HSE predicts that Y<sub>4</sub>O<sub>5</sub>Cl<sub>2</sub> [#166] has a calculated energy band gap of 5.73 eV.

HSE gives 3R-ZnIn<sub>2</sub>S<sub>4</sub> a calculated energy band gap of 1.10 eV. Experiment gives ZnIn2S4 (R3m) a band gap of 2.86 eV (300 K, direct, allowed, optical).

r²SCAN predicts that La2OsAl3 [R-3m] has a calculated energy band gap of 0.00 eV.

HSE predicts that alpha-GeSe [Pnma] has a calculated energy band gap of 1.38 eV. Measurements on it find a band gap of 1.0 eV (single crystal, optical absorption).

HSE gives HgI<sub>2</sub> [#164] a calculated energy band gap of 2.03 eV. Measurements on HgI2 (tetragonal, P42/nmc) find a band gap of 2.13 eV (300 K, direct).

HSE predicts that Cs2ThI6 [Fm-3m] has a calculated energy band gap of 3.83 eV.

evGW0 gives Mg<sub>2</sub>ZnBN<sub>3</sub> [#194] a calculated energy band gap of 2.81 eV.

r²SCAN gives Ca<sub>2</sub>Lu<sub>5</sub>As<sub>5</sub> [#139] a calculated energy band gap of 0.00 eV.

an optimally tuned hybrid with spin-orbit coupling gives α-LiGaO2 [R-3m] a calculated energy band gap of 6.99 eV. In experiments on LiGaO2 (Pna21), the band gap is 5.2 eV.

r²SCAN predicts that C14 Laves phase CaCd<sub>2</sub> has a calculated energy band gap of 0.00 eV.

HSE predicts that KNaLuF<sub>5</sub> [#20] has a calculated energy band gap of 8.99 eV.

HSE predicts that Cs<sub>2</sub>KInCl<sub>6</sub> [#12] has a calculated energy band gap of 5.10 eV.